- tetragonal KAg₂PS₄ (space group I4̄2m, #121): DFT (r2SCAN) mean atomic volume 22.7 Å³ per atom; vs experiment: volume = 22.56 Å³/atom (diffraction)